[r²SCAN+rVV10] Ba2ZrSe4 [I4/mmm]: mean atomic volume = 31 Å^3/atom
[r2SCAN] LiAuSn [P6_3/mmc]: mean atomic volume = 19 Å^3/atom; vs observed: volume = 19.01 Å³/atom (diffraction)